{"formula": "monoclinic NaHgAsS₃", "sg": "No. 9", "xc": "PBE", "density [g/cm³]": 4.394, "mean distance to the nearest neighbour [Å]": 2.409, "lattice constant a [Å]": 6.939, "lattice constant b [Å]": 11.78, "lattice constant c [Å]": 7.932, "mean distance from the Na site to its 4 nearest neighbours [Å]": 2.877}
{"formula": "monoclinic ScAl₃N₄", "sg": "No. 8", "case": "Cm ordering, 46% unlike pairs", "xc": "PBE", "density [g/cm³]": 3.264, "mean distance to the nearest neighbour [Å]": 1.929, "lattice constant a [Å]": 10.14, "lattice constant b [Å]": 6.491, "lattice constant c [Å]": 7.570, "β of the conventional cell [°]": 132.0}
{"formula": "trigonal PbZn₅Se₃Te₃", "sg": "No. 156", "xc": "PBEsol", "density [g/cm³]": 5.891, "mean distance to the nearest neighbour [Å]": 2.552, "lattice constant a [Å]": 4.127, "lattice constant c [Å]": 22.05, "mean distance from the Pb site to its 4 nearest neighbours [Å]": 3.098}
{"formula": "tetragonal Mg₂TiZrO₆", "sg": "No. 124", "xc": "PBEsol", "density [g/cm³]": 4.154, "mean distance to the nearest neighbour [Å]": 2.024, "lattice constant a [Å]": 5.395, "lattice constant c [Å]": 7.793, "mean distance from the Mg site to its 12 nearest neighbours [Å]": 2.745}
{"formula": "cubic FeIrMn₂", "sg": "No. 225", "case": "+1% [001] uniaxial strain", "xc": "PBE", "density [g/cm³]": 11.65, "mean distance to the nearest neighbour [Å]": 2.549, "shortest distance from Mn to its first shell of neighbours [Å]": 2.549, "longest distance from Mn to its first shell of neighbours [Å]": 2.549, "mean transverse strain [%]": -0.424}
{"formula": "cubic SrCaHfAlO₆", "sg": "No. 216", "xc": "PBE", "density [g/cm³]": 5.764, "mean distance to the nearest neighbour [Å]": 2.094, "lattice constant a [Å]": 7.908, "mean distance from the Al site to its 6 nearest neighbours [Å]": 1.898}
{"formula": "CuAu-ordered Ga₂AsSb", "xc": "PBE", "remark": "doubtful", "density [g/cm³]": 5.197}
{"formula": "monoclinic HfVSiGe", "sg": "No. 8", "xc": "PBEsol", "density [g/cm³]": 8.904, "mean distance to the nearest neighbour [Å]": 2.532, "lattice constant a [Å]": 4.529, "lattice constant b [Å]": 3.642, "lattice constant c [Å]": 7.466, "β of the conventional cell [°]": 90.43}
{"formula": "rhombohedral InBN₂", "sg": "No. 146", "xc": "PBEsol", "density [g/cm³]": 5.206, "mean distance to the nearest neighbour [Å]": 1.629, "lattice constant a [Å]": 5.107, "lattice constant c [Å]": 19.52, "mean distance from the In site to its first shell of neighbours [Å]": 2.278}
{"formula": "orthorhombic Fe₂PtPd", "sg": "No. 65", "xc": "PBEsol", "density [g/cm³]": 12.92, "mean distance to the nearest neighbour [Å]": 2.648, "lattice constant a [Å]": 5.356, "lattice constant b [Å]": 7.409, "lattice constant c [Å]": 2.676, "mean distance from the Pd site to its 12 nearest neighbours [Å]": 2.658}
{"formula": "tetragonal BaO₂", "sg": "No. 141", "xc": "PBEsol", "density [g/cm³]": 3.829, "lattice constant a [Å]": 4.552, "experimental value": "BaO2 (tetragonal, I4/mmm): density = 5.43 g/cm³"}
{"formula": "Hf4C3N", "sg": "R-3m", "xc": "PBEsol", "density [g/cm³]": 13.15, "mean distance to the nearest neighbour [Å]": 2.270, "lattice constant a [Å]": 3.246, "lattice constant c [Å]": 31.72, "mean distance from the Hf site to its 6 nearest neighbours [Å]": 2.294}
{"formula": "Pb3S2Te", "sg": "Cmcm", "xc": "LDA", "density [g/cm³]": 8.151, "mean distance to the nearest neighbour [Å]": 2.902, "lattice constant a [Å]": 6.067, "lattice constant b [Å]": 18.02, "lattice constant c [Å]": 6.060}
{"formula": "cubic HfPtSi", "sg": "No. 216", "xc": "PBE", "density [g/cm³]": 11.78, "mean distance to the nearest neighbour [Å]": 2.640, "lattice constant a [Å]": 6.096, "mean distance from the Hf site to its 4 nearest neighbours [Å]": 2.640}
{"formula": "hexagonal Hf₃Si₃N₈", "sg": "No. 174", "xc": "PBEsol", "density [g/cm³]": 6.491, "mean distance to the nearest neighbour [Å]": 1.826, "lattice constant a [Å]": 8.297, "lattice constant c [Å]": 3.140, "mean distance from the Hf site to its 4 nearest neighbours [Å]": 2.013}
{"formula": "rock-salt TiN", "sg": "Fm-3m", "case": "+0.75% biaxial strain in the (001) plane", "xc": "PBEsol", "density [g/cm³]": 5.458, "mean distance to the nearest neighbour [Å]": 2.096, "shortest distance from Ti to its first shell of neighbours [Å]": 2.096, "longest distance from Ti to its first shell of neighbours [Å]": 2.119, "strain normal to the (001) plane [%]": -0.330, "experimental value": "unstrained TiN (face-centred cubic, Fm-3m): density = 5.43 g/cm³"}
{"formula": "cubic BaTiO₃", "xc": "PBEsol", "density [g/cm³]": 6.176, "mean distance to the nearest neighbour [Å]": 2.151, "lattice constant a [Å]": 3.973, "mean distance from the Ba site to its 12 nearest neighbours [Å]": 2.809, "experimental value": "density = 6.02 g/cm³ (cubic), a = 4.012 Å (perovskite)"}
{"formula": "rhombohedral ZrHfO₄", "sg": "No. 166", "xc": "PBEsol", "density [g/cm³]": 8.604, "mean distance to the nearest neighbour [Å]": 2.185, "lattice constant a [Å]": 3.571, "lattice constant c [Å]": 17.50, "mean distance from the Hf site to its 8 nearest neighbours [Å]": 2.185}
{"formula": "cubic SrLaZnSbO₆", "sg": "No. 216", "xc": "PBE", "density [g/cm³]": 6.446, "mean distance to the nearest neighbour [Å]": 2.163, "lattice constant a [Å]": 8.068, "mean distance from the Sb site to its 6 nearest neighbours [Å]": 1.981}
{"formula": "tetragonal KAuF₄", "sg": "No. 140", "xc": "PBE", "density [g/cm³]": 4.642, "mean distance to the nearest neighbour [Å]": 2.097, "lattice constant a [Å]": 6.229, "lattice constant c [Å]": 11.51, "mean distance from the K site to its 8 nearest neighbours [Å]": 2.785, "experimental value": "density = 5.07 g/cm³ (KBrF4 type, powder, X-ray density), a = 5.99, c = 11.38 Å (powder diffraction)"}
{"formula": "cubic perovskite PbVO₃", "case": "ferromagnetic (111) sheets with alternating magnetization", "xc": "PBE", "density [g/cm³]": 8.589, "mean distance to the nearest neighbour [Å]": 2.110}
{"formula": "trigonal BaMg₂Bi₂", "sg": "No. 164", "xc": "PBE", "density [g/cm³]": 5.732, "mean distance to the nearest neighbour [Å]": 3.105, "lattice constant a [Å]": 4.922, "lattice constant c [Å]": 8.340, "mean distance from the Bi site to its 4 nearest neighbours [Å]": 2.991, "experimental value": "density = 5.95 g/cm³ (Al2CaSi2 type, X-ray density), a = 4.86, c = 8.22 Å (diffraction)"}
{"formula": "rhombohedral LuIn₃O₆", "sg": "No. 146", "xc": "PBE", "density [g/cm³]": 7.632, "mean distance to the nearest neighbour [Å]": 2.161, "lattice constant a [Å]": 5.587, "lattice constant c [Å]": 14.86, "mean distance from the Lu site to its 6 nearest neighbours [Å]": 2.231}
{"formula": "orthorhombic GaAl₅P₆", "sg": "No. 25", "xc": "PBEsol", "density [g/cm³]": 2.647, "mean distance to the nearest neighbour [Å]": 2.366, "lattice constant a [Å]": 3.868, "lattice constant b [Å]": 11.60, "lattice constant c [Å]": 5.459, "mean distance from the P site to its 4 nearest neighbours [Å]": 2.367}
{"formula": "Ti2GeSi3", "sg": "Amm2", "xc": "PBEsol", "density [g/cm³]": 4.859, "mean distance to the nearest neighbour [Å]": 2.639, "lattice constant a [Å]": 4.533, "lattice constant b [Å]": 4.553, "lattice constant c [Å]": 8.367, "mean distance from the Ti site to its 10 nearest neighbours [Å]": 2.696}
{"formula": "As2TaOsO8", "sg": "I-4", "xc": "PBE", "density [g/cm³]": 7.899, "mean distance to the nearest neighbour [Å]": 1.959, "lattice constant a [Å]": 5.066, "lattice constant c [Å]": 10.63, "mean distance from the As site to its 8 nearest neighbours [Å]": 2.272}
{"formula": "trigonal CsTlTiBr₆", "sg": "No. 156", "xc": "PBEsol", "density [g/cm³]": 4.981, "mean distance to the nearest neighbour [Å]": 2.704, "lattice constant a [Å]": 7.309, "lattice constant c [Å]": 6.229, "mean distance from the Br site to its first shell of neighbours [Å]": 2.501}
{"formula": "tetragonal NaCsSe", "sg": "No. 129", "xc": "PBEsol", "density [g/cm³]": 3.519, "mean distance to the nearest neighbour [Å]": 2.983, "lattice constant a [Å]": 5.101, "lattice constant c [Å]": 8.517, "mean distance from the Cs site to its 4 nearest neighbours [Å]": 3.444, "experimental value": "a = 4.99, c = 8.087 Å (diffraction)"}
{"formula": "AgCl", "sg": "P63/mmc", "xc": "r²SCAN", "density [g/cm³]": 4.709, "mean distance to the nearest neighbour [Å]": 2.609, "lattice constant a [Å]": 4.518, "lattice constant c [Å]": 5.717, "mean distance from the Ag site to its 4 nearest neighbours [Å]": 2.671, "experimental value": "AgCl (Fm-3m): density = 5.5 g/cm³ (specific gravity)"}
{"formula": "fluorite MgF₂", "case": "-1% [110] uniaxial strain", "xc": "PBE", "density [g/cm³]": 3.344, "mean distance to the nearest neighbour [Å]": 2.144, "shortest distance from F to its first shell of neighbours [Å]": 2.144, "longest distance from F to its first shell of neighbours [Å]": 2.171, "mean transverse strain [%]": 0.465, "experimental value": "unstrained MgF2 (sellaite, P42/mnm): density = 3.15 g/cm³ (specific gravity)"}
{"formula": "AgTe3", "sg": "R3m", "xc": "PBEsol", "density [g/cm³]": 7.603, "mean distance to the nearest neighbour [Å]": 2.900, "lattice constant a [Å]": 4.076, "lattice constant c [Å]": 22.35, "mean distance from the Ag site to its 6 nearest neighbours [Å]": 2.826, "experimental value": "a = 8.645, c = 5.272 Å (diffraction)"}
{"formula": "trigonal MgB₂I₈", "sg": "No. 164", "xc": "PBE+D3(BJ)", "density [g/cm³]": 4.086, "mean distance to the nearest neighbour [Å]": 2.313, "lattice constant a [Å]": 7.561, "lattice constant c [Å]": 8.709, "mean distance from the I site to its first shell of neighbours [Å]": 2.262}